Computed values

tetragonal RuNi₆Cu (No. 123) was studied in GGA-PBEsol, where its elastic constant C13 equals 195.7 GPa, its elastic constant C33 equals 311.1 GPa, its elastic constant C44 equals 148.8 GPa, its largest spin moment on one atom equals 0.182 μB, its Poisson's ratio (Hill average) equals 0.309 and its longitudinal speed of sound in a polycrystal equals 6.152 km/s.

Within GGA-PBEsol, CaMgS2 (Pmmn) is found to have a hole mass (harmonic mean over directions) of 0.593 m_e, a shear modulus (Hill average) of 16.99 GPa, a Young's modulus (Hill average) of 46.50 GPa, a Poisson's ratio (Hill average) of 0.368 and a longitudinal speed of sound in a polycrystal of 5.669 km/s.

Within r²SCAN, monoclinic Ba₂SiSe₂S₂ (No. 11) is found to have an energy of formation of -1.8 eV/atom.

Within AM05, cubic elemental rhodium (No. 225) (ε_biax = -1% in the (110) plane) is found to have a volume of 13 Å³/atom. In the lab, unstrained Rh (Fm-3m) shows a volume of 13.75 Å³/atom (diffraction).